Debye temperature: calculated and measured

Ta2B (I4/mcm): measured: 328 K (calorimetric, traces of γ-TaB, low-temperature specific heat) | calculated: r²SCAN 492 K
LaNiBN (P4/nmm): measured: 412 K (polycrystal, calorimetric, heat capacity) | calculated: r²SCAN 416 K; GGA-PBEsol 429.8 K
Cr3Si-type Mo3Si: measured: 560 K (polycrystal, calorimetric, low-temperature specific heat); 450 K | calculated: GGA-PBE 516.8 K; r2SCAN, from the elastic constants 534 K; GGA-PBEsol 533.5 K
B3 AlP: measured: 687 K (300 K) | calculated: PBE0 566 K; HSE 565 K; r²SCAN 569.1 K
rock-salt MnO (Fm-3m): measured: 534 K (300 K, from elastic constants, derived from measured elastic moduli at T); 533 K (298 K, from elastic constants); 534.5 K (rock salt, single crystal, 296 K, from elastic constants, Hill average from single-crystal constants) | calculated: r2SCAN+U 534 K
zinc-blende InAs (F-43m): measured: 250.9 K (zincblende, 0 K, calorimetric); 247 K (zinc blende) | calculated: GGA-PBEsol 236 K; GGA-PBE 233.5 K; LDA 242 K
EuIr2Si2 (I4/mmm): measured: 270 K (single crystal, calorimetric, low-temperature specific heat) | calculated: r²SCAN 385 K; GGA-PBEsol 385 K; LDA 390 K
cubic SrMoO3 (Pm-3m): measured: 510 K (polycrystal, 89% dense, from elastic constants, ultrasonic pulse-echo sound speeds) | calculated: GGA-PBEsol 529.9 K; HSE 560 K; GGA-PBE 515.6 K
A15 Ti3Sb: measured: 251 K (polycrystal, calorimetric, T³ term of the low-temperature heat capacity) | calculated: PET-OMAD-S (machine-learned potential) 306.4 K; GGA-PBEsol 273.2 K; r²SCAN 409 K
pyrite-type PtSb2 (Pa-3): measured: 325 K (single crystal, 300 K, calorimetric, approximate, heat capacity); 330 K (pyrite, single crystal, 0 K, calorimetric, approximate) | calculated: PBE0 321 K; LDA 289 K; GGA-PBE 267 K
Cr (Im-3m): measured: 600 K (calorimetric) | calculated: LDA 616 K; HSE 547 K; GGA-PBEsol 617 K
CaPtAs (I41md): measured: 260 K (tetragonal noncentrosymmetric CaPtAs type, single crystal, calorimetric, low-temperature specific heat); 237 K (tetragonal noncentrosymmetric CaPtAs type, ceramic, calorimetric, low-temperature specific heat) | calculated: r²SCAN 247 K